## Mg5Se2Te3 (C2/m, #12), strained +2.25% in shear between [100] and [010]
PBE results
remark: doubtful
mean electronic relative permittivity: 8.016
long-wavelength refractive index (mean over directions): 2.831

## BaO2Pd (P4/mmm, #123)
LDA results
volume: 15 Å³/atom

## CoCu5Sn6 (R-3)
SevenNet-l3i5 (machine-learned potential) results
elastic constant C44: 35.19 GPa
Poisson's ratio (Hill average): 0.391
longitudinal speed of sound in a polycrystal: 3.608 km/s
transverse speed of sound in a polycrystal: 1.525 km/s
elastic Debye temperature: 193.0 K

## AgW (Pmma, #51)
PBE results
formation energy: 0.7 eV/atom

## O6Pb2SnTi (P4mm, #99)
MACE-MPA-0+D3(BJ) (machine-learned potential) results
remark: without LO-TO splitting
highest zone-center phonon: 747 cm-1

## La2ScInO6 (P4/mmm)
MACE-MPA-0 (machine-learned potential) results
remark: without LO-TO splitting
highest zone-center phonon: 756 cm-1

## Li3PS4 (I-42m, #121), under 5 GPa pressure
PBEsol results
remark: doubtful
hole mass (harmonic mean over directions): 1.003 m_e

## TeZn
PBE results
computed band gap: 1.4 eV
expt.: band gap = 2.39 eV (2 K)

## Bi3SbTe6 (Pm)
PBE+D3(BJ) results
lattice constant a: 7.548 Å
lattice constant b: 4.356 Å
lattice constant c: 10.37 Å
density: 7.602 g/cm³
mean distance to the nearest neighbour: 3.067 Å

## GeO6Si2 (C2, #5), uniaxial strain ∥ [001]: -1.5%
PET-OMAD-S (machine-learned potential) results
volume: 13 Å³/atom

## NiSi4Ti2W (Pm, #6), -1.2% (001) biaxial strain
PBEsol results
longest distance from W to its first shell of neighbours: 3.227 Å
strain normal to the (001) plane: 1.609 %

## Ba2O6SnZr (P4/mmm, #123)
PBEsol results
formation energy: -2.9 eV/atom